Task: estimate the HSE06 result for AlScF$_{6}$ (#148).
Answer: computed minimum direct band gap 9.41 eV

Task: estimate the HSE06 result for SrYbZn2O4 (P21/c).
Answer: computed minimum direct band gap 0.33 eV

Q: What does HSE06 give for NbSbF$_{10}$ (#2)?
A: The computed minimum direct band gap is 6.97 eV.

Q: What does HSE06 give for AuCaO$_{2}$ (#64)?
A: The computed minimum direct band gap is 2.64 eV and the computed band gap with SOC is 2.31 eV.

Q: What does HSE06 give for Sn$_{6}$Zn$_{7}$Cs$_{4}$Sb$_{10}$ (#161)?
A: The computed minimum direct band gap is 1.03 eV, the computed band gap with SOC is 0.62 eV, the D$_{calc}$ is 5.69 g cm⁻³ and the energy above the convex hull of competing phases is -14 meV atom⁻¹.

Task: estimate the r2SCANh result for SnInLiGeN$_{4}$ (#7).
Answer: computed minimum direct band gap 2.26 eV and D$_{calc}$ 5.90 g cm⁻³

Q: What does HSE06 give for AlRhSi$_{6}$ (#148)?
A: The computed minimum direct band gap is 1.02 eV.

Q: What does HSE06 give for CdMg$_{2}$Te$_{3}$ (#131)?
A: The computed minimum direct band gap is 2.37 eV, the D$_{calc}$ is 3.54 g cm⁻³ and the energy above the convex hull of competing phases is 96 meV atom⁻¹.

Q: What does r2SCAN+U give for Ag2TiMoO6 (R3)?
A: The computed minimum direct band gap is 1.88 eV.

Task: estimate the HSE06 result for CaHfB$_{2}$O$_{6}$ (#148).
Answer: computed minimum direct band gap 6.98 eV

Q: What does HSE06 give for SnInSiAs (#160)?
A: The computed minimum direct band gap is 0.80 eV.

Q: What does HSE06 give for RuC (F-43m)?
A: The computed minimum direct band gap is 1.78 eV, the D$_{calc}$ is 8.23 g cm⁻³ and the energy above the convex hull of competing phases is 373 meV atom⁻¹.

Task: estimate the HSE06 result for rhombohedral GeSe.
Answer: computed minimum direct band gap 0.75 eV
Measurements on GeSe (Pnma) find a smallest direct gap of 1.15 eV (single crystal, room-temperature absorption).

Q: What does HSE06 give for InYO$_{2}$F$_{2}$ (#4)?
A: The computed minimum direct band gap is 4.21 eV.

Q: What does HSE06 give for Co$_{2}$SrBa$_{4}$N$_{4}$ (#14)?
A: The computed minimum direct band gap is 0.95 eV.

Task: estimate the HSE06 result for CsRb4SnP3 (P21/c).
Answer: computed minimum direct band gap 1.56 eV

Task: estimate the HSE06 result for Pa$_{3}$Er$_{3}$Ba$_{4}$Ra$_{2}$O$_{18}$ (#12) (remark: 4f levels left out).
Answer: computed minimum direct band gap 5.46 eV and computed band gap with SOC 5.09 eV

Q: What does r2SCAN give for Bi$_{2}$MgK$_{4}$ (#166)?
A: The computed minimum direct band gap is 0.68 eV.

Task: estimate the HSE06 result for ScAlO3 (P63cm).
Answer: computed minimum direct band gap 6.35 eV

Q: What does HSE06 give for SnGeSi$_{2}$ (#122)?
A: The computed minimum direct band gap is 1.20 eV.

Task: estimate the r2SCAN+rVV10 result for In$_{3}$MgAsSe$_{4}$ (#160).
Answer: computed minimum direct band gap 1.67 eV

Task: estimate the HSE06 result for Sn$_{3}$ZrO$_{8}$ (#71).
Answer: computed minimum direct band gap 3.56 eV

Q: What does HSE06 give for TeSeO$_{4}$ (#84)?
A: The computed minimum direct band gap is 4.87 eV and the computed band gap with SOC is 4.77 eV.

Q: What does HSE06 give for Pb4Lu2O7 (Iba2)?
A: The computed minimum direct band gap is 3.39 eV and the computed band gap with SOC is 3.29 eV.

Task: estimate the HSE06 result for HfZnCs$_{2}$Te$_{4}$ (#15).
Answer: computed minimum direct band gap 2.13 eV and computed band gap with SOC 2.00 eV

Task: estimate the HSEsol result for Ti$_{2}$Cr$_{2}$O$_{7}$ (#2).
Answer: computed minimum direct band gap 3.47 eV, D$_{calc}$ 4.75 g cm⁻³ and energy above the convex hull of competing phases 21 meV atom⁻¹

Task: estimate the HSE06 result for CsRbGa2O4 (Pbca).
Answer: computed minimum direct band gap 4.97 eV

Task: estimate the HSE06 result for BeSi$_{6}$C$_{6}$ (#12) (non-spin-polarized).
Answer: computed minimum direct band gap 2.59 eV and D$_{calc}$ 2.97 g cm⁻³

Q: What does HSE06 give for Ag$_{2}$O$_{3}$ (#43)?
A: The computed minimum direct band gap is 1.96 eV.

Q: What does HSEsol give for Rb4LiSn8TeBr3Cl16 (P1)?
A: The computed minimum direct band gap is 3.00 eV, the computed band gap with SOC is 2.84 eV, the D$_{calc}$ is 3.79 g cm⁻³ and the energy above the convex hull of competing phases is 30 meV atom⁻¹.

Q: What does HSE06 give for Ge$_{2}$Po$_{3}$O$_{10}$ (#2)?
A: The computed minimum direct band gap is 3.74 eV, the computed band gap with SOC is 2.81 eV, the D$_{calc}$ is 7.75 g cm⁻³ and the energy above the convex hull of competing phases is 62 meV atom⁻¹.

Task: estimate the HSE06 result for YVB$_{2}$O$_{6}$ (#148).
Answer: computed minimum direct band gap 3.52 eV and computed band gap with SOC 3.35 eV